Simulation summary

Task: estimate the HSEsol result for La₃Au₂Pb₄ in C2/m, #12.
Answer: V/N 28.4 Å3/atom

Q: What does SevenNet-0 (machine-learned potential) give for Zr₃TaNb₈ in R3m, #160?
A: The V/N is 20.0 Å3/atom.

Task: estimate the DFT-PBEsol result for CaPdP in P6₃/mmc, #194 ((101̄0) biaxial strain, ε = -2%).
Answer: V/N 19.0 Å3/atom

Q: What does DFT-r2SCAN give for KNbSe₂ in P6₃/mmc, #194?
A: The V/N is 22.9 Å3/atom.
Experimentally, it has a volume of 22.34 Å³/atom (diffraction).